Computed values

| Compound | Space group | Case | Functional | Remark | Result | experimental value |
|---|---|---|---|---|---|---|
| hcp copper | P63/mmc | (10-10) plane strained biaxially by +1.5% | PBEsol | - | c 4.183 Å; crystal density 9.148 g/cm3; mean nearest-neighbour distance 2.505 Å; minimum first-shell distance around Cu 2.505 Å; distance from copper to the furthest atom in its first coordination sphere 2.561 Å; strain perpendicular to the (10-10) plane -1.467 % | unstrained Cu (fcc, Fm-3m): density = 8.9 g/cm³ (298 K) |
| Hf2Ge | I4/mcm | +1.5% biaxial strain in the (100) plane | r2SCAN | - | c 5.348 Å; crystal density 12.20 g/cm3; mean nearest-neighbour distance 2.776 Å; minimum first-shell distance around Ge 2.674 Å; distance from germanium to the furthest atom in its first coordination sphere 2.845 Å; strain perpendicular to the (100) plane -0.866 % | unstrained Hf2Ge (CuAl2 type, I4/mcm): a = 6.58, c = 5.37 Å |
| As1 Ca3 O8 P1 | R3m | +2% strain applied along the [11-20] axis | PBEsol | - | c 18.63 Å; crystal density 3.743 g/cm3; mean nearest-neighbour distance 1.774 Å; minimum first-shell distance around O 1.540 Å; distance from oxygen to the furthest atom in its first coordination sphere 1.708 Å; average strain perpendicular to the loading direction -0.525 % | - |
| diniobium pentoxide | C2/m | - | PBE | doubtful | c 5.815 Å | - |
| sodium tetrathioarsenate | P-421c | (100) plane strained biaxially by -1.2% | PBE | - | c 7.123 Å; crystal density 2.531 g/cm3; mean nearest-neighbour distance 2.459 Å; minimum first-shell distance around As 2.202 Å; distance from arsenic to the furthest atom in its first coordination sphere 2.203 Å; strain perpendicular to the (100) plane 0.738 % | unstrained Na3AsS4 (P-421c): a = 7.041, c = 7.142 Å (298 K, powder XRD) |
| double perovskite La2CrFeO6 | R-3 | +1.5% strain applied along the [1-100] axis | PBEsol | - | c 13.25 Å; crystal density 6.862 g/cm3; mean nearest-neighbour distance 2.032 Å; minimum first-shell distance around Cr 1.929 Å; distance from chromium to the furthest atom in its first coordination sphere 1.943 Å; average strain perpendicular to the loading direction -0.468 % | - |
| ordered W0.5Mo0.5O3 | P4mm | at p = 4.5 GPa | PBE | doubtful | c 3.964 Å; minimum first-shell distance around W 1.768 Å | - |
| Fe6 Pd5 Pt1 | P4/mmm | -0.8% strain applied along the [100] axis | PBE | - | c 22.74 Å; crystal density 10.66 g/cm3; mean nearest-neighbour distance 2.686 Å; minimum first-shell distance around Pt 2.686 Å; distance from platinum to the furthest atom in its first coordination sphere 2.709 Å; average strain perpendicular to the loading direction 0.198 % | - |
| CeFeIrP2 | I-4m2 | - | PBE | doubtful | c 10.65 Å | - |
| ice VIII (dihydrogen monoxide) | I41/amd | - | PBE+D3(BJ) | doubtful | c 6.806 Å | a = 4.8, c = 6.99 Å (ice VIII, 110 K, metastable at atmospheric pressure) |
| F2 Na4 S2 Sr1 | P4/mmm | - | PBE+D3(BJ) | doubtful | c 12.77 Å | - |
| Al1 Bi1 Pd4 Y4 | P4/m | +3% strain applied along the [100] axis | PBE | - | c 3.828 Å; crystal density 7.477 g/cm3; mean nearest-neighbour distance 2.853 Å; minimum first-shell distance around Y 2.868 Å; distance from yttrium to the furthest atom in its first coordination sphere 3.494 Å; average strain perpendicular to the loading direction -1.066 % | - |
| Ga1 In1 N1 Sb1 | R3m | (10-10) plane strained biaxially by +1.6% | PBE | - | c 20.36 Å; crystal density 5.827 g/cm3; mean nearest-neighbour distance 2.212 Å; minimum first-shell distance around N 1.954 Å; distance from nitrogen to the furthest atom in its first coordination sphere 1.954 Å; strain perpendicular to the (10-10) plane -1.724 % | - |
| Mo1 Nb1 O8 V2 | Cmmm | - | PBE | doubtful | c 5.819 Å | - |
| ordered Sn0.1Si0.4Ge0.5 | I-4 | -1% strain applied along the [100] axis | r2SCAN | - | c 5.672 Å; crystal density 4.399 g/cm3; mean nearest-neighbour distance 2.418 Å; minimum first-shell distance around Sn 2.611 Å; distance from tin to the furthest atom in its first coordination sphere 2.615 Å; average strain perpendicular to the loading direction 0.247 % | - |
| Ga1 Mg2 P4 V1 | I-4 | (100) plane strained biaxially by +1% | r2SCAN | - | c 10.85 Å; crystal density 2.741 g/cm3; mean nearest-neighbour distance 2.352 Å; minimum first-shell distance around Mg 2.562 Å; distance from magnesium to the furthest atom in its first coordination sphere 2.572 Å; strain perpendicular to the (100) plane -1.263 % | - |
| Co2 Fe3 O5 | R-3m | -0.5% strain applied along the [0001] axis | PBEsol | doubtful | c 34.55 Å | - |
| Ge4 Se1 Sn1 Te4 | R3m | (0001) plane strained biaxially by +1.2% | rVV10 | - | c 54.80 Å; crystal density 5.594 g/cm3; mean nearest-neighbour distance 2.895 Å; minimum first-shell distance around Se 2.885 Å; distance from selenium to the furthest atom in its first coordination sphere 3.213 Å; strain perpendicular to the (0001) plane -1.327 % | - |
| magnesium difluoride | P-3m1 | - | PBE+D3(BJ) | doubtful | c 4.393 Å | - |
| tin difluoride | P41212 | - | PBE | doubtful | c 8.584 Å; mean nearest-neighbour distance 2.120 Å; minimum first-shell distance around Sn 2.120 Å | - |
| Eu1 Pd2 Sn2 | P4/nmm | (100) plane strained biaxially by +1.5% | PBEsol | - | c 10.85 Å; crystal density 9.002 g/cm3; mean nearest-neighbour distance 2.791 Å; minimum first-shell distance around Eu 3.431 Å; distance from europium to the furthest atom in its first coordination sphere 3.628 Å; strain perpendicular to the (100) plane -1.965 % | unstrained Eu1 Pd2 Sn2 (P4/nmm): a = 4.624, c = 10.458 Å (single crystal, single-crystal X-ray diffraction) |
| calcium titanium trioxide | P4mm | - | PBEsol | doubtful | c 4.003 Å; mean Ca-site bond distance (CN = 12) 2.767 Å | - |
| rh-diindium trioxide | - | (10-10) plane strained biaxially by +1% | PBE | - | c 14.92 Å; crystal density 6.869 g/cm3; mean nearest-neighbour distance 2.161 Å; minimum first-shell distance around In 2.161 Å; distance from indium to the furthest atom in its first coordination sphere 2.306 Å; strain perpendicular to the (10-10) plane -0.891 % | unstrained In2O3 (corundum type, R-3c): a = 5.49, c = 14.52 Å, density = 7.31 g/cm³ (calculated from cell) |
| Al1 In1 N3 Sc1 | P3m1 | (10-10) plane strained biaxially by -0.75% | LDA | - | c 7.496 Å; crystal density 6.109 g/cm3; mean nearest-neighbour distance 2.141 Å; minimum first-shell distance around In 2.243 Å; distance from indium to the furthest atom in its first coordination sphere 2.289 Å; strain perpendicular to the (10-10) plane 0.482 % | - |